First-principles data

crystal, symmetry, case, functional, remark, result, lab value
N2NiOSr3, P4/mmm, -, hybrid DFT (HSE06), not the ground state, net magnetic moment μ 0.29 μB/atom, -
CuF6I, P3m1, -, DFT (PBEsol), -, atomic volume 17.8 Å3/atom, -
CO2, Pbcn, pressure: 2 GPa, vdW-DF3-opt1, -, atomic volume 12.0 Å3/atom, "CO2 (Pa-3) at ambient pressure: volume = 14.82 Å³/atom (150 K, diffraction)"
Sr3HfTiMnO9, P3m1, -, mTASK, -, highest spin magnetic moment among all atomic sites 3.107 μ_B, -
CH3N3O2S, P-1, "ε_[001] = +3%, uniaxial", HSE06+D3, -, "computed minimum direct energy gap 5.909 eV; harmonic average of the effective mass of holes over crystal directions 4.956 m0; energy relative to the unstrained structure 0.181 meV/atom; uniaxial stress (+ tensile, − compressive) 0.206 GPa", -
Ge3Sc2Se3Te3, R3m, "+3.6% (0001) biaxial strain, out-of-plane dimension fixed", r2SCAN+rVV10, -, computed VBM–CBM gap 0.00 eV, -
BeZn2Te3, Cmc21, -, DFT (PBEsol), -, atomic volume 25.8 Å3/atom, -
SrPdGa, P-62m, -, DFT (r2SCAN), -, formation energy -0.63 eV/atom, -
STe3VW, P3m1, FM ordering, r2SCAN+rVV10, -, formation energy -0.40 eV/atom, -
SSe3SnZr, P2_1/m, -, HSE06+D3, -, computed VBM–CBM gap 1.29 eV, -
Cl6SiSr, Fm-3m, -, GLLB-SC, -, computed VBM–CBM gap 5.45 eV, -
B1 CTa, -, "ε_[110] = -0.8%, uniaxial", MGGAC, -, DOS within ~0.2 eV of EF 0.291 states/eV per atom; Fermi velocity averaged over the Fermi surface 10.29 10⁵ m/s, -
B2 AlPd, -, (001) in-plane biaxial strain of +0.8%, MS-PBEl, -, DOS within ~0.2 eV of EF 0.312 states/eV per atom; Fermi velocity averaged over the Fermi surface 10.59 10⁵ m/s, -
H6MnNaRb, F-43m, keeping the KNaMnH6 lattice, TASK, -, highest spin magnetic moment among all atomic sites 3.374 μ_B, -
AlIn3P2Sb2, P3m1, (10-10) in-plane biaxial strain of +1%, PET-OMAD-S (machine-learned potential), -, atomic volume 28.6 Å3/atom, -
Al4CuPt5, P4/mmm, -, BEEF-vdW, without LO-TO splitting, maximum zone-center phonon frequency (no LO-TO splitting) 341 cm^-1, -